Calculated properties

When antiperovskite CSc₃Sn is calculated with DFT-PBE, the bulk modulus is 102 GPa.
When ordered Ga₀.₂₅Al₀.₇₅N (Pm) is calculated with DFT-HSE06, the calculated band gap is 4.9 eV. Measurements on Ga0.25Al0.75N (alloy, wurtzite, P63mc) find a band gap of 5.25 eV (film, 300 K, deep-UV photoluminescence).
We ran PET-OMat-S (machine-learned potential) on intermetallic Li₂In (Cmcm) and found that its shear modulus (Hill average) is 21.21 GPa, its Young's modulus (Hill average) is 50.73 GPa, its Poisson's ratio (Hill average) is 0.196, its longitudinal speed of sound in a polycrystal is 3.838 km/s, its transverse speed of sound in a polycrystal is 2.361 km/s and its elastic Debye temperature is 292.1 K.
When the indium iodide InI (Cmcm) is calculated with HSE06@PBE, the calculated smallest direct gap is 1.815 eV.
We ran r2SCAN+rVV10 on In6Se (R-3m) (remark: doubtful: it includes the strain energy of another functional's geometry) and found that its energy of formation is 0.0 eV per atom.
When intermetallic La₅Fe₆Co₁₃ (R3̄m) is calculated with DFT-PBE, the volume is 15 Å³ per atom.
We ran DFT-r2SCAN on C₄GePb₅ (P3m1) (under 1 GPa pressure) and found that its density of states within about 0.2 eV of the Fermi level is 0.220 states/eV per atom.
We ran DFT-PBEsol on the aluminum antimonide AlSb (F4̄3m) and found that its Poisson's ratio (Hill average) is 0.273, its Vickers hardness (empirical estimate) is 4.339 GPa, its longitudinal speed of sound in a polycrystal is 4.679 km/s, its transverse speed of sound in a polycrystal is 2.613 km/s and its elastic Debye temperature is 280.8 K. Experiment gives it a Poisson's ratio of 0.268 (isotropic average of measured elastic constants), a Knoop hardness of 4 GPa, a longitudinal speed of sound of 4.85 km/s (298 K), a transverse speed of sound of 2.84 km/s and a Debye temperature of 292 K.
We ran DFT-PBEsol on the calcium cadmium phosphide CaCd₂P₂ (P3̄m1) and found that its calculated band gap is 0.9 eV. In experiments on CaCd2P2 (P-3m1), the band gap is 1.58 eV (powder, photoluminescence).
We ran DFT-PBEsol on C₂GeSi₂ (R3m) (under biaxial strain of -0.8% in the (0001) plane) and found that its volume is 12 Å³ per atom.
We ran SevenNet-l3i5 (machine-learned potential) on chalcopyrite MgN₂Si (I4̄2d) (under 7.5 GPa pressure) and found that its volume is 10 Å³ per atom.
We ran PET-MAD-S 1.6 (machine-learned potential) on Li2BiNbO6 (R3) and found that its volume is 11 Å³ per atom.
When B2 RuTi (Pm3̄m) is calculated with DFT-PBEsol (remark: without LO-TO splitting), the top optical phonon is 231 cm⁻¹.
When CInZr₂ MAX phase is calculated with PW91, the volume is 19 Å³ per atom.
We ran r2SCAN+SOC on cubic O₃W and found that its volume is 14 Å³ per atom. Measurements on O3W (P21/c) find a volume of 13.22 Å³/atom (diffraction).
We ran PET-OMat-S (machine-learned potential) on the tin tungsten oxide SnWO₅ (I4mm) (under 3 GPa pressure) and found that its volume is 19 Å³ per atom.
We ran PET-OMat-S (machine-learned potential) on the niobium iridium phosphide Nb₄Ir₃P₈ (P4̄m2) (remark: without LO-TO splitting) and found that its top optical phonon is 370 cm⁻¹.
We ran DFT-PBE on the zirconium cobalt silicide ZrCo₃Si₇ (R3̄c) and found that its net moment is 0.0 μB per atom.
We ran PET-MAD-S 1.6+D3(BJ) (machine-learned potential) on the calcium lead fluoride CaPbF₄ (P4/nmm) and found that its energy of formation is -3.3 eV per atom.
We ran rev-vdW-DF2 on GeSnO2 (Pmm2) and found that its volume is 16 Å³ per atom.
We ran PET-MAD-S 1.6 (machine-learned potential) on intermetallic AgIn (P6̄m2) (remark: without LO-TO splitting) and found that its top optical phonon is 144 cm⁻¹.
When NaLiTe (P4/nmm) is calculated with PET-OMAD-S (machine-learned potential), the volume is 24 Å³ per atom. In the lab, NaLiTe (Pnma) shows a volume of 25.07 Å³/atom (diffraction).
We ran DFT-PBEsol on ordered Ga₀.₈Al₀.₂P (I4̄) (at the lattice parameters of Ga₄AlAs₅) and found that its mean electron mass is 0.08 electron masses.
We ran PBEsol+D3 on berndtite (S₂Sn) (P3̄m1) (under biaxial strain of +1% in the (0001) plane) and found that its volume is 22 Å³ per atom.